Simulation summary

| crystal | symmetry | system | theory | remark | result | expt. |
|---|---|---|---|---|---|---|
| ZnGeTe<sub>2</sub> | I-42d | - | r2SCANh, of the electrons alone, at long wavelengths | - | birefringence 0.294; refractive index 3.196 | - |
| MgZnBe<sub>4</sub>N<sub>4</sub> | P-3m1 | - | DFT-r2SCAN | - | computed smallest direct band-gap energy E<sub>g</sub>,dir 4.68 eV | - |
| NaZn<sub>2</sub>O<sub>2</sub> | I4/mmm | - | DFT-r2SCAN | - | E<sub>form</sub> -0.97 eV atom⁻¹ | - |
| NaLi<sub>2</sub>Ga<sub>9</sub>Sn<sub>3</sub>P<sub>12</sub> | P3m1 | temperature: 300 | r2SCAN+rVV10 | - | direction-averaged phonon thermal conductivity of the isotopically pure crystal at 300 K from the Boltzmann transport equation with r2SCAN 11.74 W/m-K; four-phonon contribution to the total scattering rate of heat-carrying phonons at 300 K (BTE, r2SCAN) 11.2 %; phonon mean free path at 50% cumulative lattice thermal conductivity at 300 K (BTE, r2SCAN) 63.8 nm | - |
| CoAl5(BO3)6 | P21/c | - | DFT-r2SCAN | - | ρ<sub>calc</sub> 3.83 g/cm^3; signed distance to the hull of all other phases (positive above) 12 meV atom⁻¹; atomisation energy per atom 6.48 eV atom⁻¹ | - |
| HfTaPt<sub>4</sub> | Amm2 | - | DFT-r2SCAN | - | ρ<sub>calc</sub> 19.03 g/cm^3; signed distance to the hull of all other phases (positive above) 17 meV atom⁻¹; atomisation energy per atom 7.15 eV atom⁻¹; DOS at E<sub>F</sub> 0.32 per eV per atom | - |
| MgP<sub>8</sub>Te | P2<sub>1</sub>/m | - | r2SCAN+rVV10 | - | computed Kane parameter E<sub>p</sub> for the transition across the lowest direct bandgap 1.06 eV | - |
| K<sub>8</sub>LiTe | R3m | - | DFT-r2SCAN | - | ρ<sub>calc</sub> 1.18 g/cm^3; signed distance to the hull of all other phases (positive above) 32 meV atom⁻¹; atomisation energy per atom 1.41 eV atom⁻¹; DOS at E<sub>F</sub> 0.56 per eV per atom | - |
| K5(O2)Br3 | P4/mbm | temperature: 300 | self-consistent phonons (a learned potential corrected by r2SCAN+rVV10, on DFT's structure as the potential relaxed it when warm) | - | lowest temperature of dynamical stability from SCPH with an r2SCAN-corrected MLIP 0.0 K; σ^A (300 K, SCPH, r2SCAN-corrected MLIP, no zero-point motion) 0.33 | - |
| Lu<sub>3</sub>Pd<sub>7</sub>Au<sub>2</sub> | P4/mmm | - | r2SCAN+rVV10 | - | E<sub>form</sub> -0.95 eV atom⁻¹ | - |
| MgAg<sub>2</sub>Sb | I4/mmm | - | DFT-r2SCAN | - | ρ<sub>calc</sub> 7.51 g/cm^3; signed distance to the hull of all other phases (positive above) 138 meV atom⁻¹; atomisation energy per atom 2.58 eV atom⁻¹; DOS at E<sub>F</sub> 0.26 per eV per atom | - |
| Sm3AgSiSe3S4 | P63 | - | DFT-r2SCAN | - | ρ<sub>calc</sub> 5.78 g/cm^3; signed distance to the hull of all other phases (positive above) -15 meV atom⁻¹ | - |
| Ni<sub>3</sub>ZnSi<sub>2</sub> | P6/mmm | - | DFT-r2SCAN | - | elastic shear modulus 92 GPa; Young's modulus of elasticity 233 GPa | - |
| AgAuSb<sub>2</sub>Te<sub>2</sub> | Cc | temperature: 300, bands: hse06, carriers: holes, doping: 19 | phonons at Γ and the response to a field (r2SCAN+rVV10) | - | static permittivity entered in the AMSET transport calculation 33.5; effective PO phonon energy ħω_PO 13 meV | - |
| CrGeS<sub>3</sub> | R-3 | temperature: 300 | Boltzmann equation in r2SCAN+rVV10 | without scattering by spins | r²SCAN+rVV10 κ<sub>l</sub>,avg at T = 300 K 20.4 W/m-K; lattice thermal conductivity along the least conductive direction at 300 K (BTE, r2SCAN) 3.13 W/m-K; κ<sub>L</sub> anisotropy (max/min) at 300 K from the r²SCAN phonon BTE 9.28 | - |
| Zr<sub>6</sub>TaN<sub>8</sub> | Fm-3m | - | DFT-r2SCAN | - | computed band gap 0.00 eV | - |
| Ba4Si4O11 | P21 | - | DFT-r2SCAN | - | elastic shear modulus 29 GPa; Young's modulus of elasticity 75 GPa | - |
| lead niobate (PbNb<sub>2</sub>O<sub>6</sub>) | Pbcn | - | DFT-HSE06 | - | E<sub>form</sub> -2.43 eV atom⁻¹ | - |
| vanadium(IV) oxide (VO<sub>2</sub>) | Pbca | - | r2SCAN+U | - | elastic shear modulus 96.5 GPa; Young's modulus of elasticity 252 GPa | - |
| AuHg<sub>2</sub> | I4/mcm | - | DFT-r2SCAN | - | ρ<sub>calc</sub> 14.73 g/cm^3; signed distance to the hull of all other phases (positive above) 22 meV atom⁻¹; atomisation energy per atom 1.44 eV atom⁻¹; DOS at E<sub>F</sub> 0.27 per eV per atom | - |
| platinum(IV) sulfide (PtS<sub>2</sub>) | R-3m | - | HSE06+D3 | without LO-TO splitting | maximum zone-center phonon frequency (no LO-TO splitting) 365 cm⁻¹ | PtS2 (P-3m1): highest zone-centre phonon 343 cm⁻¹ (film, Raman) |
| Fe<sub>3</sub>Co<sub>2</sub>Ir<sub>3</sub> (101) | P4mm | - | DFT-r2SCAN | - | surface formation energy 2.74 J/m² | - |
| Ta<sub>9</sub>VO<sub>25</sub> | I-4 | - | r2SCAN+U | - | low-frequency dielectric constant 41.5 | - |
| Li<sub>7</sub>Mg<sub>6</sub>Pd<sub>6</sub>AgSn<sub>7</sub> | R3 | wavelength: 633, thickness: 10 | r2SCAN+rVV10 | - | reflectance contrast between polarisations at 633 nm 2 points; redness minus yellowness (a* − b*) 67 | - |
| ScZr3Ru4 | Im-3m | - | DFT-r2SCAN | - | E<sub>form</sub> -0.75 eV atom⁻¹ | - |
| Rh<sub>4</sub>Pd<sub>4</sub>Ge | I4/mmm | - | DFT-r2SCAN | - | resistivity × mean free path (ρλ) 8.2 10⁻¹⁶ Ω m²; resistivity–mean free path product along the most favorable axis 6.6 10⁻¹⁶ Ω m²; resistivity–mean free path product along the least favorable axis 9.4 10⁻¹⁶ Ω m²; net transport spin polarization along the majority-spin direction 0.00 % | - |
| MgZn<sub>2</sub>As<sub>2</sub> | P-3m1 | temperature: 300 | Boltzmann equation in PBEsol | - | mean κ<sub>L</sub> at 300 K (BTE, PBEsol) 2.64 W/m-K; PBEsol Boltzmann-transport lattice thermal conductivity κ<sub>l</sub> along the lowest-κ direction at 300 K 2.02 W/m-K; ratio of highest to lowest directional lattice thermal conductivity at 300 K from the Boltzmann transport equation with PBEsol 1.46; mean relative phonon linewidth at 300 K (BTE, PBEsol) 5.89 %; fraction of lattice thermal conductivity due to wave-like tunneling at 300 K from the Boltzmann transport equation with PBEsol 11.15 % | - |
| SnSi<sub>3</sub> | I-42d | temperature: 300 | Boltzmann equation in PET-MAD, on a structure that the potential relaxed and DFT didn't | - | fractional contribution of the wave-like channel to κ<sub>ph</sub> at T = 300 K from the BTE using a machine-learning potential (MLP) 0.37 %; 4ph share of the total scattering rate of heat-carrying phonons at 300 K (phonon BTE with an ML potential) 6.6 %; cutoff MFP giving half of the total lattice thermal conductivity at 300 K by the BTE with a machine-learned force field 1025.5 nm; MLIP lattice thermal conductivity in the a direction at 300 K from the phonon BTE 41.42 W/m-K; lattice thermal conductivity κ<sub>b</sub> at 300 K from BTE calculations with an ML potential 41.42 W/m-K; lattice thermal conductivity along [001] at 300 K obtained by solving the BTE with MLIP force constants 38.06 W/m-K | - |
| Cs<sub>2</sub>PbGe | Ibca | - | DFT-r2SCAN | - | ρ<sub>calc</sub> 5.15 g/cm^3; atomisation energy per atom 2.34 eV atom⁻¹ | - |
| LiZnInAsP | Pmm2 | - | DD-r2SCANH with spin-orbit coupling | - | E<sub>g</sub>^dir − E<sub>g</sub> (DD-r2SCANH) 0.00 eV | - |
| kyanite-type Al<sub>2</sub>GeO<sub>5</sub> | P-1 | start: r²SCAN, carriers: holes | G₀W₀@r2SCAN | - | m<sub>h</sub>* (G0W0, lightest direction) 1.36 m_0; G0W0 hole effective mass along the heaviest direction 7.47 m_0; assured hole density-of-states effective mass (G0W0) 3.72 m_0; N<sub>v</sub>*K* (holes, G_0W_0) 2.3; assured hole complexity factor (G0W0) 2.3 | - |
| aluminium antimonide (AlSb) | Cm | (11-2) face | r2SCAN+rVV10 | - | surface formation energy 0.64 J/m² | - |